DFT results

* GaAlN2 (R3m), +4.5% shear strain between [11-20] and [1-100]: DFT (PBEsol) lowest optical-branch frequency at the BZ center (negative for an imaginary mode) 173.4 cm^-1
* Na2SnCl6 (sodium chlorostannate) (Fm-3m): DFT (PBE) lowest optical-branch frequency at the BZ center (negative for an imaginary mode) -80.21 cm^-1, mean electronic dielectric constant ε∞ 2.846, long-wavelength index of refraction (isotropic average) 1.687, double refraction (ne − no) 0.000
* PbZnSSe (R3m), on the lattice of PbCdSSe: PET-OMat-S (machine-learned potential) lowest optical-branch frequency at the BZ center (negative for an imaginary mode) 31.91 cm^-1
* vacancy-ordered double perovskite rubidium hexachlorotellurate(IV) (Fm-3m): DFT (PBE) lowest optical-branch frequency at the BZ center (negative for an imaginary mode) -27.63 cm^-1, mean electronic dielectric constant ε∞ 3.095, long-wavelength index of refraction (isotropic average) 1.759, double refraction (ne − no) 0.000 [lab value: refractive index 1.867 (powder, at 589 nm, grain immersion in white light)]
* InSbPAs (Pmm2): PET-OMAD-S (machine-learned potential) lowest optical-branch frequency at the BZ center (negative for an imaginary mode) -128.7 cm^-1
* Ir2Si (P63/mmc): DFT (PBEsol) lowest optical-branch frequency at the BZ center (negative for an imaginary mode) -149.5 cm^-1
* SiGe (P-6m2), +1.6% uniaxial strain along [11-20]: Tersoff (force field) lowest optical-branch frequency at the BZ center (negative for an imaginary mode) 83.13 cm^-1
* BiAsS4 (I41/a): SevenNet-l3i5 (machine-learned potential) lowest optical-branch frequency at the BZ center (negative for an imaginary mode) 25.78 cm^-1
* CuPt-ordered GaAlAs2, +1.5% uniaxial strain along [0001]: DFT (PBE) lowest optical-branch frequency at the BZ center (negative for an imaginary mode) 67.29 cm^-1
* α-GeTe (R3m), -2.4% biaxial strain in the (0001) plane: MACE-MPA-0 (machine-learned potential) lowest optical-branch frequency at the BZ center (negative for an imaginary mode) 126.2 cm^-1
* L10 PtFe: DFT (PBE) lowest optical-branch frequency at the BZ center (negative for an imaginary mode) 156.8 cm^-1
* MoSn2 (P6222): DFT (PBEsol) lowest optical-branch frequency at the BZ center (negative for an imaginary mode) 85.00 cm^-1
* In3GaSe4 (P3m1), -0.5% uniaxial strain along [0001]: PBE+D3(BJ) lowest optical-branch frequency at the BZ center (negative for an imaginary mode) 18.88 cm^-1
* PbSi2C3 (P3m1), at 1.5 GPa: DFT (PBEsol) lowest optical-branch frequency at the BZ center (negative for an imaginary mode) 103.1 cm^-1
* TiW (Pm-3m), -0.5% biaxial strain in the (001) plane: EAM (force field) lowest optical-branch frequency at the BZ center (negative for an imaginary mode) 252.3 cm^-1
* ScBi2FeO6 (R3): PET-OMat-S (machine-learned potential) lowest optical-branch frequency at the BZ center (negative for an imaginary mode) 82.03 cm^-1